DFT results

Cd3Mg2SeSTe3 (#20) / r2SCAN+D3(BJ) / computed band gap: 1.65 eV
W2SeTe3 (#10) / r2SCAN+rVV10 / lattice parameter a: 6.016 angstrom / cell length b: 3.477 angstrom / cell parameter along the c axis: 14.03 angstrom / ρ: 9.385 g/cm^3 / mean NN distance: 2.628 angstrom / interaxial angle β in the conventional cell: 90.95 deg
Sc2I3 (#12), point defect Ti_Sc (4-fold site), dopant: Ti, 8.33% / rVV10 / total spin magnetic moment of the cell: 1 Bohr magnetons / maximum spin magnetic moment on a single atom: 0.845 Bohr magnetons
Nb3KO8 (#63) / DSH / computed maximum gap around the Fermi energy: 5.735 eV / computed E_gap (HOMO-LUMO): 5.735 eV [measured: optical gap = 3.06 eV (solid-state synthesis, photocatalyst powder)]
Ti3S4Te2 (#12) / rVV10 / lattice parameter a: 15.02 angstrom / cell length b: 3.507 angstrom / cell parameter along the c axis: 8.567 angstrom / ρ: 4.118 g/cm^3 / mean NN distance: 2.479 angstrom / interaxial angle β in the conventional cell: 109.6 deg
SnZn3Au4Ca2 (#115), neutral point defect Ca_Zn (5-fold site), pure-element reservoirs, 30-atom supercell / r2SCAN+SOC (remark: doubtful: it includes the strain energy of another functional's geometry) / E_f: 0.56 eV
Al4Pt4Ba, slab cut parallel to the (101) plane, ~8 Å thick, indexed on the ordered crystal's axes, outermost Al replaced by Ga / HISS+SOC / computed band gap: 0.00 eV
RuB (#71), (010) surface, 4.9 Å thick film / r2SCAN / mean NN distance: 1.912 angstrom / film thickness (nucleus to nucleus): 3.974 angstrom / separation of the closest pair of atoms: 1.746 angstrom
MnGe2 (Fmmm) / PBEsol / density of electronic states g(E) within roughly 0.4 eV on either side of the Fermi level: 0.500 states/eV per atom / spin polarization near the Fermi level: 46.61 % / maximum spin magnetic moment on a single atom: 1.152 Bohr magnetons / MAE (positive for easy axis): 0.013 meV per atom / uniaxial magnetocrystalline anisotropy constant Ku (positive for easy axis): 0.159 MJ/m³ / orbital part of the moment on the most strongly magnetic element: 0.011 Bohr magnetons
AlNb4C3 MAX phase, point defect Li_Nb (3-fold site), dopant: Li, 12.5% / HSE06 / density of electronic states g(E) within roughly 0.4 eV on either side of the Fermi level: 0.250 states/eV per atom
Ta2Ge (I4/mcm), (101) surface, 6.0 Å film / HSE06 / computed band gap: 0.00 eV [measured: bulk Ta2Ge (phase not stated): band gap = 0 eV (a metal, no gap)]
ZrHfS3Te (#10), point defect Nb_Hf (4-fold site), site fraction 1/4 / HISS / computed E_gap (HOMO-LUMO): 0.000 eV
Pd3Pt3GeSi2 (#143), neutral point defect V_Pd, pure-element reservoirs, 27-atom supercell / HSE06 (remark: doubtful: it includes the strain energy of another functional's geometry) / E_f: 1.56 eV
HgTe (F-43m), Si substituting for Te, 1 in 27 / r2SCAN-L (remark: doubtful: it includes the strain energy of another functional's geometry) / ΔE_sub: 1.96 eV
WSnAl2O8 (#8), point defect Bi_Sn, site fraction 1/4 / DD-RSH-CAM / computed E_gap (HOMO-LUMO): 2.555 eV / total spin magnetic moment of the cell: 1 Bohr magnetons / maximum spin magnetic moment on a single atom: 0.216 Bohr magnetons
Fe9Mo2Sc (#166) / r2SCAN / density of electronic states g(E) within roughly 0.4 eV on either side of the Fermi level: 0.782 states/eV per atom / spin polarization near the Fermi level: 0.72 % / maximum spin magnetic moment on a single atom: 2.449 Bohr magnetons
VW3Cr4 (P4/mmm), (110) surface, 6.3 Å film / HSE06 / computed band gap: 0.00 eV
AlCuSeTe (#9), (010) surface, 8.2 Å thick film / HISS / computed band gap: 2.56 eV
LuScO3 (P63/mmc), Y substituting for Sc, 1 in 6 / optB88-vdW / computed maximum gap around the Fermi energy: 3.010 eV / computed E_gap (HOMO-LUMO): 3.010 eV
ScY2N3 (#164), point defect In_Y, site fraction 1/18 / optB88-vdW / computed maximum gap around the Fermi energy: 0.236 eV / computed E_gap (HOMO-LUMO): 0.236 eV
ThOI2 (#160), neutral point defect V_I (site 2 of 2), supercell size: 28 atoms / LAK (remark: doubtful) / total spin magnetic moment of the cell: 0.499 Bohr magnetons / maximum spin magnetic moment on a single atom: 0.065 Bohr magnetons
IrLa6Te2 (#157), point defect P_Te, site fraction 1/6 / optPBE-vdW / density of electronic states g(E) within roughly 0.4 eV on either side of the Fermi level: 1.107 states/eV per atom
Cu3AsS4 (P-43m), Ga substituting for Cu, 1 in 12 / M06-SX / density of electronic states g(E) within roughly 0.4 eV on either side of the Fermi level: 0.157 states/eV per atom
ZnAgCr4Se8 (#119) / r2SCAN+rVV10 / density of electronic states g(E) within roughly 0.4 eV on either side of the Fermi level: 0.301 states/eV per atom / spin polarization near the Fermi level: 49.23 % / maximum spin magnetic moment on a single atom: 3.025 Bohr magnetons
InNi2CoSb (#187), (11-20) surface, 8.2 Å thick film / SCAN+rVV10 (remark: doubtful: it includes the strain energy of another functional's geometry) / E_surf: 1.25 J m-2
Mo3VTa2 (#123), (101) surface, 6.0 Å thick film / r2SCAN+SOC / density of electronic states g(E) within roughly 0.2 eV on either side of the Fermi level: 1.004 states/eV per atom
orthorhombic CuGeO3, point defect Cr_Ge, site fraction 1/6 / r2SCAN+rVV10 (remark: not the ground state) / computed maximum gap around the Fermi energy: 0.572 eV / computed E_gap (HOMO-LUMO): 0.572 eV [measured: undoped CuGeO3 (Pmma): optical gap = 3.5 eV (roughly, at an unstated temperature, from the absorption edge)]
SnMgK2S4 (#121) / PBEsol / ΔEf: -1.06 eV per atom
GaZnNb (#129), (100) surface, 5.5 Å thick film / PET-OMAD-S (machine-learned potential) / E_surf: 1.94 J m-2
Ir9ZrSc2 (#123), neutral point defect V_Ir (site 1 of 4), supercell size: 24 atoms / r2SCAN / avg. 1NN radial relaxation around the defect (+ outward, − inward): -0.018 angstrom / maximum atomic displacement in the host lattice: 0.037 angstrom
TiSi (Cmmm), neutral Ti vacancy, 32-atom cell, Ti-rich / r2SCAN+rVV10 / E_f: 1.57 eV
PdCo5 (#164), (11-20) surface, 7.6 Å thick film / HISS (remark: doubtful: the cells may be in different spin or electronic states, so their differences needn't come from the stated change) / density of electronic states g(E) within roughly 0.2 eV on either side of the Fermi level: 0.145 states/eV per atom / spin polarization near the Fermi level: 53.97 % / maximum spin magnetic moment on a single atom: 2.398 Bohr magnetons